First-principles data

* BaSrFe₂O₆ in P4/mmm, applied [001]–[100] shear of +4.5%: hybrid DFT (HSE06) maximum local spin moment 3.739 μB
* AgInS₂ in R-3m, at 8 GPa: vdW-DF2 DOS near E_F (about ±0.2 eV) 0.176 states/eV per atom, ⟨v_F⟩ 2.916 10⁵ m/s
* Ta₆W₅Al in Immm: DFT (r2SCAN) crystal density 16.73 g/cm^3, mean NN distance 2.774 Å, length of lattice vector a 4.549 Å, b-axis lattice constant 6.457 Å, c-axis lattice parameter 13.73 Å, average distance from the Al site to its 8 nearest neighbors 2.821 Å
* Pt₃ZnSb₂ in Cmcm: hybrid DFT (HSE06) DOS near E_F (about ±0.4 eV) 0.321 states/eV per atom
* RbMnSb in P4/nmm: DFT (LDA) (remark: not the ground state) average volume per atom 29.1 A^3/atom [measured: volume = 31.60 Å³/atom (diffraction)]
* Ba₃Sr₂CaPd₃Ag₃ in C2, -1% isotropic strain within the (100) plane: DFT (r2SCAN) average volume per atom 30.2 A^3/atom
* WPd3Cu2 in P4/mmm, -2% biaxial strain in the (001) plane: DFT (r2SCAN) DOS near E_F (about ±0.2 eV) 0.570 states/eV per atom, ⟨σ_∥⟩ (tension positive) -4.622 GPa
* RbBrF6 in R-3m: DFT (LDA) average volume per atom 15.2 A^3/atom
* Li₈SnGeO₈ in Amm2: DFT (r2SCAN) heat of formation -2.13 eV/atom
* MnRh₂S₄ in Fd-3m: vdW-DF2 total magnetic moment per atom 0.00 μB per atom
* WCo₂Zn in P4/mmm, -2.4% isotropic strain within the (001) plane: DFT (r2SCAN) average volume per atom 11.9 A^3/atom
* TaNbN2 in Imm2, -3% biaxial strain in the (001) plane: SCAN (remark: doubtful: the gap is so narrow that the bands may be inverted) m_h* (harmonic average over directions) 0.723 m₀
* Ga5B3N7P in P3m1: HISS calculated energy gap 0.00 eV
* Ag₂CdSiTe₄ in Aem2: DFT (r2SCAN) calculated energy gap 0.00 eV
* LaPtAu2 in C2/c, at 1.5 GPa: SevenNet-0 (machine-learned potential) average volume per atom 21.6 A^3/atom
* InSH in P-6m2: PET-OMAD-S (machine-learned potential) average volume per atom 14.2 A^3/atom
* Pd9InSn2 in P4/mmm: DFT (PBEsol) crystal density 11.54 g/cm^3, mean NN distance 2.798 Å, length of lattice vector a 3.974 Å, c-axis lattice parameter 11.93 Å, average distance from the Pd site to its 12 nearest neighbors 2.811 Å
* Sr2MgNbO6 in C2/m, -1.5% biaxial strain in the (001) plane: DFT (r2SCAN) average volume per atom 12.6 A^3/atom
* CaIrO3-type Al2O3 in Cmcm: MACE-MPA-0 (machine-learned potential) heat of formation -2.88 eV/atom [measured: Al2O3 (corundum, R-3c): formation enthalpy = -1675.7 kJ/mol, or -3.4735 eV/atom (298 K, internally consistent dataset, optimised value)]
* Zr₂Si₅C₇ in R3m: DFT (r2SCAN) electron band mass 0.34 m₀
* Ta₇Mo in I4/mmm: DFT (r2SCAN) average volume per atom 17.7 A^3/atom
* Sn₃O₄ in P2₁/c, -1.5% uniaxial strain parallel to [001]: DFT (LDA) calculated lowest direct bandgap 2.096 eV
* TiAu₂ in I4/mmm, applied [100]–[001] shear of +2.4%: DFT (PBEsol) total magnetic moment per atom 0.09 μB per atom
* Pd8SbP2 in C2/m, -0.75% biaxial strain in the (100) plane: DFT (r2SCAN) maximum first-shell bond length around palladium 2.489 Å, strain perpendicular to the (100) plane 0.802 %